Simulation summary

* monoclinic BaLu2O4 in P21/m, No. 11: DFT-r2SCAN cell volume per atom 17.3 Å3/atom
* orthorhombic NaNH2: DFT-r2SCAN cell volume per atom 11.2 Å3/atom; vs observed: volume = 11.79 Å³/atom (diffraction)